crystal & symmetry & case & experimental value & functional & remark & result \\
\hline
HfSi5N8 & I-4 & - & - & DFT-HSE06 & - & theoretical Eg (direct) 4.760 eV \\
Sr5Cr5Si6 (strontium chromium silicide) & Cm & - & - & DFT-PBEsol & - & Cr-site bond distance averaged over the first neighbor shell 2.465 Å \\
beta-Si3N4 & P63/m & -1.6% biaxial strain in the (0001) plane & unstrained Si3N4 (P63/m): volume = 10.40 Å³/atom (295 K, diffraction) & DFT-PBEsol & - & cell volume per atom 10.2 A^3/atom \\
CuGaCl4 (copper gallium chloride) & P2/m & - & - & r²SCAN+D3(BJ) & doubtful & harmonic mean of the directional hole effective masses 5.204 m_e \\
InLiSe & P4/mmm & - & - & DFT-PBE & without LO-TO splitting & highest-frequency Γ mode without LO–TO splitting 273 cm⁻¹ \\
InGaAl2O6 (indium gallium aluminum oxide) & R3 & -1% (10-10) biaxial strain & - & DFT-PBE & doubtful & harmonic mean of the directional hole effective masses 1.886 m_e \\
GaAlN2 (gallium aluminum nitride) & P3m1 & - & - & DFT-PBEsol & doubtful: it includes the strain energy of another functional's geometry & heat of formation -1.19 eV per atom \\
CoWP (cobalt tungsten phosphide) & Pnma & +2.4% biaxial strain parallel to (001), zero out-of-plane strain & - & DFT-PBE & - & theoretical band gap Eg 0.00 eV \\
GaAl2P3 (gallium aluminum phosphide) & C222 & -3% biaxial strain parallel to (010), zero out-of-plane strain & - & PET-MAD-S 1.6+D3(BJ) (machine-learned potential) & - & E(ε) − E(0) 22.71 meV per atom; direction-averaged in-plane stress σip (positive for tension) -6.457 GPa \\
Cs2HgF4 (cesium mercury fluoride) & I4/mmm & -1.5% (001) biaxial strain & - & DFT (LDA) & - & theoretical band gap Eg 1.65 eV \\
YTiGe (yttrium titanium germanide) & P4/nmm & - & - & MACE-MPA-0 (machine-learned potential) & - & heat of formation -0.72 eV per atom \\
In5GaSe6 & - & sheet, +4.8% biaxial strain in its plane & - & rVV10 & - & theoretical Eg (direct) 0.757 eV \\